First-principles data

At the GGA-PBE level, Ta3Nb3C4N2 (C2) shows an average distance from N to its 5 nearest neighbors of 2.180 Å and an average distance from C to its 5 nearest neighbors of 2.181 Å.

According to GGA-PBE, the hcp Co(10-10) surface (10.8 Å film) has a net magnetic moment μ of 1.7 μ_B/atom.

According to GGA-PBE, a neutral Pt interstitial in PtCuAl4 (P4/mmm) (24-atom cell) has an average DOS within approximately ±0.4 eV of the Fermi level of 0.330 states/eV per atom.

According to PBEsol+D3, the vacancy-ordered double perovskite Cs2TeCl6(111) surface (Fm-3m, #225) (18.1 Å film) has an E_vac − E_VBM of 6.1 eV.

According to AM05, YScInN3 (I4mm, #107) has a hole effective mass m_h* harmonically averaged over directions of 0.367 m0.

At the GGA-PBEsol level, a neutral missing P atom in Al2NP (P3m1, #156) (under -2% of biaxial strain in the (0001) plane (on the ordered crystal's own axes), 36-atom cell) shows a mean outward NN displacement Δr around the defect of -0.215 Å and a maximum atomic displacement in the host lattice of 0.332 Å.

At the GGA-PBEsol level, Na4TiO4 (P-1, #2) shows a mass density of 2.679 g/cc, a mean nearest-neighbor separation of 2.052 Å, a cell parameter a of 5.740 Å, a lattice parameter b of 5.754 Å, a c-axis lattice parameter of 8.681 Å and an average distance from Ti to its 4 nearest neighbors of 1.830 Å.

At the DFT-LDA level, a sheet of TiS2 (P6_3/mmc, #194) (1 layer) shows a calculated direct gap E_g,dir of 0.953 eV.

According to GGA-PBE, the rock salt LiCl(110) surface (8.9 Å film) (remark: doubtful: it includes the strain energy of another functional's geometry) has a specific surface energy of 0.3 J/m².

At the PBE0 level, Hg6SSe2Te3 (P3m1, #156) shows a calculated largest spacing between adjacent energy levels near the Fermi level of 0.564 eV and a calculated energy of the lowest unoccupied state relative to the highest occupied state of 0.564 eV.

According to PW91, the ordered Zr0.5Ti0.5O2(100) surface (Pmma, #51) (9.7 Å film) has an electron affinity (EA) of 4.3 eV.

According to HSE06@PBE, a sheet of GeP (C2/m) (1 layer) has a calculated direct gap E_g,dir of 2.475 eV. Experiment gives bulk GeP (C2/m) a band gap of 0.9 eV.

According to PBE+D3(BJ), a neutral Pt-on-Ti antisite defect in TiPt2Se6 (P-3m1, #164) (36-atom cell) has a mean outward NN displacement Δr around the defect of -0.013 Å and a maximum atomic displacement in the host lattice of 0.228 Å.

At the DFT-LDA level, the (10-10) surface of 2H-SiC (P63mc) (13.3 Å film, hydrogen-capped) shows an E_vac − E_VBM of 5.1 eV.

According to GGA-PBEsol, a neutral missing N atom in cubic ZrN (32-atom cell, N-rich) (remark: doubtful) has a ΔE_f of 3.5 eV.

According to GGA-PBE, the wurtzite ZnSe(10-10) surface (7.0 Å film) has an E_vac − E_VBM of 5.7 eV. When ZnSe (F-43m) is measured, the ionisation energy is 6.82 eV (vacuum-cleaved surface).